Computed values

PBE predicts that Ba2Sr2HfNbTi2O12 (space group P-4m2) (remark: doubtful: it includes the strain energy of another functional's geometry) has an E<sub>mix</sub> (ref. BaSrHfTiO<sub>6</sub> and BaSrNbTiO<sub>6</sub>, both P4/nmm) of 2.949 meV atom⁻¹.

r2SCAN predicts that the (100) surface of TiSiO4 (space group Pmn21) (8.4 Å film) has an E<sub>vac</sub> − E<sub>VBM</sub> of 6.52 eV.

SevenNet-l3i5 (machine-learned potential) gives C40 TaSi2 (space group P6422) a V/N of 14.7 Å^3/atom. Experiment gives it a volume of 14.47 Å³/atom (diffraction).

PBE+D3 predicts that the neutral Ga vacancy in Ga<sub>2</sub>AlAs<sub>3</sub> (space group Imm2) (30-atom cell, chemical potentials of the pure elements) (remark: doubtful: it includes the strain energy of another functional's geometry) has a formation energy of 3.41 eV.

PBEsol gives W2MoS3Se3 (space group Cm) a calculated band gap E<sub>g</sub> of 0.80 eV.

HSE06@PBE predicts that ilmenite-type calcium metastannate has a calculated band gap E<sub>g</sub> of 4.74 eV. In experiments on CaSnO3 (R-3), the band gap is 4.4 eV (powder, optical absorption).

PBEsol predicts that ZrNb<sub>2</sub>CN<sub>2</sub> (space group C2/m) has an average DOS within approximately ±0.4 eV of the Fermi level of 0.399 states/eV per atom.

PBEsol gives InGa<sub>2</sub>Al<sub>3</sub>P<sub>6</sub> (space group Cm) a ΔH<sub>f</sub> of -0.44 eV atom⁻¹.

PBEsol predicts that Mn<sub>2</sub>IrCoGe<sub>2</sub> (space group P-6m2) has a bulk modulus of 175 GPa.

HSE06@PBE gives the chalcopyrite lithium indium ditelluride (110) surface (space group I-42d) (13.8 Å slab) a calculated band gap E<sub>g</sub> of 2.31 eV. Experiment gives bulk LiInTe2 (tetragonal, I-42d) a band gap of 1.5 eV (direct).

WC predicts that the zinc monoxide (10-10) surface (11.4 Å slab) has a calculated lowest direct band-gap energy E<sub>dir</sub> of 0.861 eV. In the lab, bulk ZnO (P63mc) shows a band gap of 3.37 eV (300 K).

r²SCAN+D3(BJ) predicts that substitutional Cl on the Se site (site 1 of 3) in NbMoSe<sub>3</sub>Te (space group P3m1) (1 out of 12) (remark: doubtful: the cells may differ in a second way, such as a distortion that only some of them made, so their differences needn't come from the stated change) has an average DOS within approximately ±0.4 eV of the Fermi level of 0.539 states/eV per atom.